First-principles data

r2SCAN predicts that cubic InFe6MnH2 in Fm-3m has a mean atomic volume of 10.7 Å^3/atom.
r2SCAN gives orthorhombic Hg2K2O3 in Pmmn a calculated band gap of 2.42 eV.
r2SCAN predicts that double perovskite Ca3TeO6 has a heat of formation of -2.62 eV/atom.
r²SCAN+rVV10 gives monoclinic Mn2Cs7Br11 in C2/m a magnetization M of 0.00 μB per atom.
r²SCAN+rVV10 gives MnFeSe2 in P42/nmc a mean atomic volume of 22.1 Å^3/atom.
r2SCAN predicts that orthorhombic MnReSi in Pnma has a heat of formation of -0.20 eV/atom.
r2SCAN gives tetragonal Rh2FeAs in I4/mmm a magnetization M of 1.03 μB per atom.
r²SCAN+rVV10 gives trigonal AgRb2SbI6 in P-3 a calculated band gap of 2.33 eV.
PBE gives monoclinic ZrZnN2 in P21/c a calculated band gap of 1.76 eV.
r²SCAN+rVV10 gives Na3CuSeCl2 in R-3m a calculated density of 3.19 g cm⁻³, an E_compound − E_competing phases of 20 meV atom⁻¹ and an E_coh per atom of 3.36 eV/atom.
r²SCAN+U gives triclinic Fe3Li5O8 in P1 a calculated density of 3.95 g cm⁻³ and an E_compound − E_competing phases of 17 meV atom⁻¹.
r2SCAN predicts that cubic CrNaRb2F6 in Fm-3m has a mean atomic volume of 14.8 Å^3/atom. In experiments on it, the volume is 14.91 Å³/atom (diffraction).